DFT results

In experiments on unstrained CoSi2 (Fm-3m), the volume is 12.87 Å³/atom (diffraction). With GFN1-xTB (tight binding), we obtain for CaF2-type cobalt disilicide (-2% uniaxial strain along [111]) a volume of 13.6 Å³ per atom. With r2SCAN, we obtain for CaZnAl (space group P-62m) a volume of 21.2 Å³ per atom. Calculations on ZnMgAsI (space group R-3m) with HSE06+D3 yield a volume of 24.7 Å³ per atom. With PET-OMat-S+D3(BJ) (machine-learned potential), we obtain for GaSe2 (space group P-1) a volume of 24.9 Å³ per atom. Calculations on NaK2P (space group F-43m) with LDA yield a volume of 24.9 Å³ per atom. With rMS-RPBEl, we obtain for ScY3Mg2 (space group P4/mmm) a volume of 28.9 Å³ per atom. With PBEsol, we obtain for Ba4SiGeS4Se4 (space group Pm) (+1.5% uniaxial strain along [010]) a volume of 28.2 Å³ per atom. With PET-OMat-S (machine-learned potential), we obtain for Sr2AgSb (space group R-3m) a volume of 31.8 Å³ per atom. In the lab, unstrained GdTaO4 (P2/c) shows a volume of 12.61 Å³/atom (diffraction). Calculations on M'-gadolinium orthotantalate (+2% biaxial strain in the (001) plane) with r2SCAN0 yield a volume of 12.8 Å³ per atom. Calculations on AlRbCl6 (space group P1) with PBEsol yield a volume of 33.1 Å³ per atom. Calculations on Ga6CuCdCa2 (space group C222) with PBEsol yield a volume of 19.1 Å³ per atom. With mBEEF, we obtain for CsTlInNbTe4 (space group I222) a volume of 42.4 Å³ per atom. In experiments on unstrained ZnS (4-layer polytype, P63mc), the volume is 19.81 Å³/atom (diffraction). Calculations on 4H-zinc monosulfide (space group P63mc) (+0.8% uniaxial strain along [0001]) with Stillinger-Weber (force field) yield a volume of 19.8 Å³ per atom. With WC, we obtain for HgCaSrGe (space group I-4m2) a volume of 26.8 Å³ per atom. Calculations on Ga3Rh6Zr2Hf (space group Immm) (at 5 GPa) with SevenNet-0 (machine-learned potential) yield a volume of 15.5 Å³ per atom. In the lab, unstrained ZrMo2O8 (C2/c) shows a volume of 13.00 Å³/atom (diffraction). Calculations on zirconium(IV) molybdate (space group C2/c) (-2.4% uniaxial strain along [010]) with r2SCAN yield a volume of 12.9 Å³ per atom.